Computed values

According to WC, L12 CrNi3 (remark: doubtful: it includes the strain energy of another functional's geometry) has a ΔH_f of -0.02 eV per atom. At the DFT-PBEsol level, tetragonal CaMgTe2 (P4/mmm) shows an incompressibility of 44 GPa. According to GW (G0W0 from HSE06), rhombohedral InAlP2 (R3m) ((11-20) in-plane biaxial strain of +2%) has a calculated minimum direct band gap of 2.113 eV. When In0.5Al0.5P (zincblende random alloy, F-43m) is measured, the smallest direct gap is 2.6 eV (film, low-temperature optical absorption). At the DFT (LDA) level, Cd2SrAs2 (P-3m1) shows a calculated band-gap energy of 0.00 eV. At the GFN1-xTB (tight binding) level, rhombohedral Ge6SiC (R3m) (+0.5% uniaxial deformation along [0001]) shows a N(E) within ~0.2 eV of E_F of 0.126 states/eV per atom, an energy relative to the unstrained structure of 0.189 meV atom⁻¹ and a uniaxial stress (+ tensile, − compressive) of 0.608 GPa. According to rVV10, monoclinic ZrSeTe (C2/m) (+1.6% uniaxial deformation along [100]) has a N(E) within ~0.2 eV of E_F of 0.171 states/eV per atom, an energy relative to the unstrained structure of 0.741 meV atom⁻¹ and a uniaxial stress (+ tensile, − compressive) of 0.491 GPa. At the DFT (LDA) level, trigonal Ga3Al3As2Sb4 (P3m1) shows a ΔH_f of -0.15 eV per atom. At the DFT-HSE06 level, Rh3CoGa2 (P-3m1) shows a calculated band-gap energy of 0.00 eV. According to r2SCAN+rVV10, α-MgCl2 (R-3m) has a calculated minimum direct band gap of 6.376 eV. In the lab, MgCl2 (R-3m) shows a band gap of 9.2 eV. At the DFT-r2SCAN level, cubic Ir2CuGa (Fm-3m) (remark: without LO-TO splitting) shows a highest-frequency Γ mode without LO–TO splitting of 227 cm⁻¹. According to DFT (LDA), Co2AlSi (P4/mmm) has a magnetization M of 0.23 μB/atom. At the DFT-PBEsol level, Mg3Ir2ZnSi2 (P3m1) (remark: without LO-TO splitting) shows a highest-frequency Γ mode without LO–TO splitting of 382 cm⁻¹. According to DFT-PBEsol, monoclinic Lu7InO12 (Pm) (lattice parameters set to Sc7InO12 values) (remark: without LO-TO splitting) has a highest-frequency Γ mode without LO–TO splitting of 715 cm⁻¹. At the PET-OMAD-S (machine-learned potential) level, tetragonal ScZrV2Bi2 (I4mm) (lattice parameters set to ScZrV2Sb2 values) (remark: without LO-TO splitting) shows a highest-frequency Γ mode without LO–TO splitting of 298 cm⁻¹. At the mBEEF level, hexagonal LuInS2 (P6_3/mmc) shows a reciprocal of the direction-averaged inverse hole effective mass of 0.327 m_e. At the evGW@r2SCAN level, monoclinic Rb2YScSe4 (P2/m) shows a calculated minimum direct band gap of 3.818 eV.